Computed values

Compound; Symmetry; System; Theory; Remark; Result; observed
Sn2CoCu4Ag; Pmm2; -; DFT-PBEsol; -; "density of electronic states g(E) within roughly 0.2 eV on either side of the Fermi level 0.553 states/eV per atom; spin polarization near the Fermi level -21.88 %; highest spin moment of any atom 0.523 Bohr magnetons"; -
Sb4SSeTe4; -; free-standing 2D crystal, +1% uniaxial strain along the shortest lattice vector; DFT-r2SCAN; doubtful; ionisation energy 5.09 eV; -
Cd2MgTe3; Cm; at the lattice parameters of MgZn2Te3; HSEsol; -; computed direct gap E_g,dir 2.533 eV; -
GaCuSi2O6; R3; -; DFT-r2SCAN; doubtful; hole effective mass m_h* harmonically averaged over directions 4.572 m_0; -
ZnLa3O; Pm-3m; -; MACE-MPA-0 (machine-learned potential); -; incompressibility 64 GPa; -
AlAsSSe3; P1; under uniaxial strain of -0.8% in the [010] direction; HISS; -; computed bandgap 2.40 eV; -
CsCl-type YMg; -; -; BLYP; -; "density of electronic states g(E) within roughly 0.2 eV on either side of the Fermi level 1.316 states/eV per atom; mean Fermi velocity ⟨v_F⟩ 2.679 10⁵ m/s; Voigt–Reuss–Hill shear modulus 21.55 GPa; modulus of elasticity (Hill average) 55.27 GPa; single-crystal elastic constant C11 53.71 GPa; single-crystal elastic constant C12 36.63 GPa"; shear modulus 26.8 GPa (Voigt average from measured stiffnesses), C11 53.3 GPa, C12 36.4 GPa
C18H8N4O2; C2/m; under an applied pressure of 2 GPa; DFT (LDA); doubtful; m_e* 1.09 m_0; -
AgAu5P; P4/mmm; -; DFT-PBEsol; -; density of electronic states g(E) within roughly 0.2 eV on either side of the Fermi level 0.326 states/eV per atom; -
CaPbCu4O6; P21/m; -; DFT-r2SCAN; doubtful: the k-mesh, or the interpolation on it, may be too coarse; cell length a 3.775 angstrom; -
FeLa2LiO6; R-3; (11-20)-plane biaxial strain: -3%; DFT-HSE06; not the ground state; atomic volume 10.8 Å^3/atom; -
LaFI2; R3m; -; DFT-r2SCAN; doubtful: it includes the strain energy of another functional's geometry; heat of formation -2.85 eV per atom; -
Mn2AgAl3; P4/mmm; -; DFT-PBEsol; -; heat of formation -0.21 eV per atom; -
PdLaSi2; Cmcm; -; DFT-r2SCAN; -; density of electronic states g(E) within roughly 0.2 eV on either side of the Fermi level 0.370 states/eV per atom; -
BaCaSc4O8; F-43m; -; rigid-ion Morse (force field); -; incompressibility 130 GPa; -
ZnSiAs2; Pna2_1; -; DFT-PBEsol; -; computed bandgap 0.92 eV; ZnSiAs2 (chalcopyrite, I-42d): band gap 1.7 eV (300 K, direct)
pyrite LiO2; -; under an applied pressure of 2.5 GPa; DFT (LDA); -; atomic volume 8.2 Å^3/atom; LiO2 (Fm-3m) at ambient pressure: volume 8.59 Å³/atom (diffraction)
In2O3; Cmc2_1; (001)-plane biaxial strain: -1.5%; r2SCAN+rVV10; -; atomic volume 18.2 Å^3/atom; unstrained In2O3 (R-3c): volume 12.61 Å³/atom (diffraction)
BiSc2Se; R3m; -; DFT-PBEsol; -; heat of formation -1.15 eV per atom; -
InRh6Ir; P4/mmm; -; DFT (LDA); doubtful: it includes the strain energy of another functional's geometry; heat of formation -0.09 eV per atom; -
PdPtSe2O6; P-1; -1% uniaxial strain along [001]; DFT (LDA); -; m_e* 1.47 m_0; -
PrRhNiGeSb; P4/nmm; -; PET-OMat-S (machine-learned potential); -; "Voigt–Reuss–Hill shear modulus 55.47 GPa; modulus of elasticity (Hill average) 143.1 GPa; single-crystal elastic constant C11 180.8 GPa; single-crystal elastic constant C12 69.70 GPa; single-crystal elastic constant C13 86.50 GPa; single-crystal elastic constant C33 172.6 GPa"; -
AlCu4Ni2; R3m; -; DFT-r2SCAN; doubtful: it includes the strain energy of another functional's geometry; heat of formation -0.03 eV per atom; -
BiLa2Te; Cmme; -; optB86b-vdW; doubtful: it includes the strain energy of another functional's geometry; heat of formation -1.37 eV per atom; -